Computed values

Q: What does HSE06+D3 give for PS3F (space group Pc)?
A: The mean electron mass is 1.66 electron masses.

Q: What does HISS+SOC give for B5P2Bi2Sb (space group R3m)?
A: The calculated band gap is 0.57 eV.

Task: estimate the DFT (LDA) result for MgPt5Al4 (space group P4/mmm).
Answer: volume 14.3 Å³ per atom

Task: estimate the rVV10 result for C6H8N2O2 (space group P2_1/c) (at a pressure of 4.5 GPa).
Answer: calculated band gap 1.88 eV

Q: What does WC give for Sr3RuO6 (space group C2/m) (uniaxially strained by -0.5% along [100])?
A: The density of states within about 0.2 eV of the Fermi level is 0.485 states/eV per atom, the spin polarisation near the Fermi level is 93.73 % and the largest spin moment on one atom is 1.219 μB.

Task: estimate the WC result for Cd4Sb2Se (space group I4/mmm) (in the unit cell of Cd4Sb2S).
Answer: calculated band gap 0.00 eV

Task: estimate the hybrid DFT (HSE06) result for ordered Ga0.75Al0.25P0.25As0.75 (space group Pmm2).
Answer: calculated smallest direct gap 1.811 eV

Task: estimate the DFT (r2SCAN) result for La4PTe3 (space group I4/mmm).
Answer: volume 32.7 Å³ per atom

Task: estimate the PBEsol+DMFT result for VAu2 (space group Cmcm) (-1.5% biaxial strain in (001), no Poisson relaxation).
Answer: calculated band gap 0.00 eV

Task: estimate the hybrid DFT (HSE06) result for MoGeO4 (space group P-42_1m).
Answer: largest spin moment on one atom 1.761 μB

Q: What does GFN1-xTB (tight binding) give for WMoSSe3 (space group C2/m)?
A: The mean electron mass is 0.90 electron masses.

Task: estimate the HSE06+D3(BJ) result for ZrW2S8 (space group P-3m1).
Answer: calculated band gap 1.27 eV

Task: estimate the AM05 result for PtMn (space group P4/mmm) (+2% biaxial strain in the (100) plane).
Answer: largest spin moment on one atom 3.489 μB
As measured, unstrained PtMn (P4/mmm) has an ordered moment of 4.3 μB (powder, for Mn, 295 K, neutron diffraction).

Q: What does r2SCAN+D3(BJ)-ATM give for C3H5N9 (space group P-1)?
A: The hole mass (harmonic mean over directions) is 5.486 m_e.

Q: What does rev-vdW-DF2 give for Ag2PtF6 (space group P-3m1)?
A: The energy of formation is -1.26 eV per atom.

Q: What does EAM (force field) give for TiMo7 (space group Cmmm) ((100) biaxial strain, ε = -2%)?
A: The energy relative to the unstrained cell is 16.96 meV/atom and the mean in-plane stress, positive in tension is -8.648 GPa.